DFT-r2SCAN run on CsNb7W2Si18N36 (P-6m2) finished: cell volume per atom = 13.7 Å3/atom
DFT-r2SCAN run on Cd2 Hg1 O4 Zn1 (I-4, No. 82) finished: cell volume per atom = 15.3 Å3/atom
r2SCAN+rVV10 run on Ga1 In5 Pt3 Rb1 (P3m1, No. 156) finished: cell volume per atom = 24.0 Å3/atom
DFT-r2SCAN run on Ir5 Pt2 (R-3m, No. 166) finished: cell volume per atom = 14.5 Å3/atom
DFT-r2SCAN run on Ba16 Cu7 La1 O48 Ta1 Te7 (Cmmm, No. 65) finished: cell volume per atom = 14.0 Å3/atom
r2SCAN+rVV10 run on Cu4 Te4 Ti1 (P-43m, No. 215) finished: cell volume per atom = 23.4 Å3/atom
DFT-r2SCAN run on Co1 Ni1 Pt2 (I4/mmm, No. 139) finished: cell volume per atom = 13.3 Å3/atom
r2SCAN+rVV10 run on indium(III) selenide (Fddd, No. 70) finished: cell volume per atom = 26.0 Å3/atom; vs lab value: In2Se3 (R-3m): volume 27.85 Å³/atom (diffraction)
r2SCAN+rVV10 run on BeGaAsTe (Pmn21) finished: cell volume per atom = 22.4 Å3/atom
DFT-r2SCAN run on Y17Zr2N21 (I4/mmm) finished: cell volume per atom = 14.0 Å3/atom
DFT-PBEsol run on B4 H1 Li2 N5 (Pnma, No. 62) finished: cell volume per atom = 9.0 Å3/atom
DFT-r2SCAN run on B4 Co11 Zr3 (P6/mmm, No. 191) finished: cell volume per atom = 11.1 Å3/atom